Computed values

Compound  Symmetry  Case  experimental value  Functional  Atomic volume [A^3/atom]
C15H10O2  P-1  at 1 GPa  C15H10O2 (P-1) at ambient pressure: volume 9.78 Å³/atom (296 K, diffraction)  r²SCAN+D3(BJ)  8.7